A (110) film of ScAuAgGa (about 9 Å thick, with Li for the outermost Ag) was studied in r2SCAN meta-GGA, where its work function Φ equals 2.94 eV.
The (110) surface plane of InSc2Mg [Pmmm, #47] (10.3 Å thick film) was studied in HSE06 hybrid DFT, where its DOS within ~0.2 eV of E_F equals 0.943 states/eV per atom.
Within HSE06 hybrid DFT, Cs2Ga3 [Fmmm] is found to have a theoretical HOMO-LUMO energy gap ΔE_HL of 0.169 eV.
Within HSEsol, the (11-20) surface plane of OsCrKO6 [P312, #149] (7.6 Å thick film) (remark: not the ground state; doubtful: this k-mesh is coarse for a metal) is found to have an ionization potential of 6.56 eV.
A Cr substitutional on W in a sheet of Mo2WS6 (sublattice concentration 1/4) was studied in HSE06 hybrid DFT, where its ionization potential equals 6.31 eV.
Within DFT-LDA, Ge3ZnO4 [Pm, #6] is found to have an effective mass of electrons of 0.63 mₑ.
Within r2SCAN meta-GGA, WMo3 [Fm-3m] is found to have a volume of 15.7 Å^3/atom.
Within r²SCAN+rVV10, a Sc substitutional on Sn in ilmenite-type SnZnO3 (with 25% scandium) is found to have a theoretical largest energy gap near the Fermi level of 2.523 eV and a theoretical HOMO-LUMO energy gap ΔE_HL of 0.000 eV. When undoped SnZnO3 (R-3) is measured, the band gap is 3.7 eV (powder, optical absorption).
Within r2SCAN meta-GGA, the (010) surface plane of ordered Hg0.5Zn0.5S0.25Te0.75 [Cm, #8] (6.5 Å thick film) is found to have a γ_surf of 0.19 J/m2.
Within r2SCAN meta-GGA, SrPbBaBN3 [I4/mmm] (remark: doubtful) is found to have a directional harmonic mean hole mass ⟨1/m_h*⟩⁻¹ of 0.659 mₑ.
The (110) surface plane of CuMn4Ti5 [P4/mmm, #123] (8.4 Å thick film) was studied in r2SCAN meta-GGA (remark: doubtful), where its work function Φ equals 4.28 eV.
Within GGA-PBEsol, the (100) surface plane of ordered Zr0.75Ti0.25N [I4/mmm, #139] (4.5 Å thick film) is found to have a γ_surf of 1.58 J/m2.